Calculated properties

Q: What does HSE06 hybrid DFT give for orthorhombic BaRu2Ga5 (Immm)?
A: The V/N is 21 Å³/atom.

Q: What does HSE06 hybrid DFT give for monoclinic FeSbSe (P21/c) (-1.2% biaxial strain in the (001) plane)?
A: The V/N is 17 Å³/atom.

Q: What does PET-OMat-S (machine-learned potential) give for Ni3Co (P63/mmc) (-2.4% biaxial strain in the (0001) plane)?
A: The V/N is 10 Å³/atom.

Task: estimate the HSEsol result for orthorhombic Zr2TiGe6 (C222).
Answer: V/N 17 Å³/atom

Task: estimate the MACE-MPA-0 (machine-learned potential) result for rhombohedral Y2PdZnO6 (R-3).
Answer: V/N 12 Å³/atom

Task: estimate the PBEsol0 result for tetragonal MgBeSi2P4 (I-4).
Answer: V/N 18 Å³/atom

Task: estimate the r2SCAN meta-GGA result for orthorhombic aluminum(III) oxide (Al2O3) (Pnma).
Answer: V/N 11 Å³/atom
Experiment gives Al2O3 (R-3c) a volume of 8.47 Å³/atom (diffraction).

Q: What does HSE06+D3(BJ) give for C5H12Cl2N4OZn (P-1) (at 6 GPa)?
A: The V/N is 8 Å³/atom.
Experimentally, C5H12Cl2N4OZn (P-1) at ambient pressure has a volume of 11.14 Å³/atom (100 K, diffraction).

Task: estimate the SevenNet-l3i5 (machine-learned potential) result for triclinic Ba2Cu2Cd2Te5 (P1).
Answer: V/N 33 Å³/atom

Q: What does rev-vdW-DF2 give for rhombohedral Sb4S3 (R-3m) (-1% biaxial strain in the (0001) plane)?
A: The V/N is 26 Å³/atom.

Task: estimate the PET-OMat-S (machine-learned potential) result for tetragonal WFeRu6 (P4/mmm) (remark: not the ground state).
Answer: V/N 14 Å³/atom

Task: estimate the MACE-MPA-0 (machine-learned potential) result for orthorhombic Ba4Co (Fdd2).
Answer: V/N 52 Å³/atom

Q: What does r2SCAN+rVV10 give for cubic FeCu7 (Fm-3m) (remark: not the ground state)?
A: The V/N is 11 Å³/atom.

Task: estimate the DFT-LDA result for orthorhombic SrPd2AsP3 (Imm2).
Answer: V/N 20 Å³/atom

Task: estimate the optB86b-vdW result for orthorhombic BeSe2 (Pnnm) (at 6 GPa).
Answer: V/N 17 Å³/atom

Task: estimate the SCAN+rVV10 result for trigonal elemental selenium (P3221) (remark: doubtful: it relaxed to a cell whose proportions differ from the given one's by over 8%).
Answer: V/N 27 Å³/atom
As measured, it has a volume of 26.10 Å³/atom (diffraction).

Task: estimate the r2SCAN meta-GGA result for tetragonal La2Ir3GeSi4 (P-4m2) (at 1.5 GPa).
Answer: V/N 18 Å³/atom

Task: estimate the r2SCAN+D3(BJ) result for HfSnPtSe6 (R3) (at 3 GPa).
Answer: V/N 23 Å³/atom

Q: What does DFT (PBEsol) give for ScPb2TaO6 (P4/mbm)?
A: The V/N is 13 Å³/atom.

Task: estimate the DFT (PBEsol) result for monoclinic Sr2ZnN2O8 (C2/m).
Answer: V/N 13 Å³/atom

Task: estimate the PET-OMAD-S (machine-learned potential) result for tetragonal V3Ir2 (P4/mmm).
Answer: V/N 13 Å³/atom

Task: estimate the HSE06+D3 result for cubic ethenetetracarbonitrile (C6N4) (P-43m).
Answer: V/N 6 Å³/atom

Q: What does HSE06+D3 give for C3H5N9 (P-1) (-2% biaxial strain in the (001) plane)?
A: The V/N is 10 Å³/atom.
Experimentally, unstrained C3H5N9 (P-1) has a volume of 9.92 Å³/atom (150 K, diffraction).

Task: estimate the r2SCAN meta-GGA result for CdHg2ZnTe4 (I-4) (+0.8% biaxial strain in the (001) plane).
Answer: V/N 34 Å³/atom

Q: What does DFT (PBEsol) give for trigonal CsScHgF6 (P312)?
A: The V/N is 21 Å³/atom.

Task: estimate the DFT (PBEsol) result for TiAl2 (I41/amd).
Answer: V/N 16 Å³/atom
In the lab, TiAl2 (Cmmm) shows a volume of 16.09 Å³/atom (diffraction).

Task: estimate the SevenNet-0 (machine-learned potential) result for orthorhombic SrPd5Ga2 (Immm) (+2.4% biaxial strain in the (100) plane).
Answer: V/N 19 Å³/atom

Q: What does SOGGA give for orthorhombic HfZr2Pd4Ge2Si2 (Immm)?
A: The V/N is 16 Å³/atom.

Q: What does vdW-DF-cx give for orthorhombic PtRh3Al (Imm2)?
A: The V/N is 14 Å³/atom.

Q: What does DFT (PBEsol) give for tetragonal VNi (P4/mmm) (-0.5% uniaxial strain along [001])?
A: The V/N is 11 Å³/atom.

Task: estimate the DFT (PBEsol) result for rhombohedral Ta2W3 (R-3m).
Answer: V/N 16 Å³/atom

Task: estimate the rev-vdW-DF2 result for CuSiS2Se (C2/m).
Answer: V/N 21 Å³/atom